cubic AgMg₂Ni [No. 225] was studied in EAM (force field), where its V/N equals 18.3 A^3/atom. Within DFT-LDA, C2H2N2O [Pnma] (at 4 GPa) is found to have a V/N of 8.5 A^3/atom. Nb5CrC3N3 [P3m1] was studied in DFT (PBEsol), where its V/N equals 10.5 A^3/atom. tetragonal CoIn₅Y [No. 123] (+1.6% [001] uniaxial strain) was studied in DFT (PBEsol), where its V/N equals 21.5 A^3/atom. WMo2Se6 [P-6m2] (+1.5% biaxial strain in the (0001) plane) was studied in rev-vdW-DF2, where its V/N equals 21.7 A^3/atom. tetragonal Ir₂MoTiY [No. 119] was studied in DFT (PBEsol), where its V/N equals 18.8 A^3/atom. trigonal Al₆AsN₅ [No. 157] was studied in PBEsol0, where its V/N equals 11.7 A^3/atom. As measured, unstrained NiO4W (P2/c) has a volume of 10.65 Å³/atom (diffraction). Within hybrid DFT (HSE06), monoclinic NiO₄W [No. 13] (+4.5% [010] uniaxial strain) is found to have a V/N of 10.9 A^3/atom.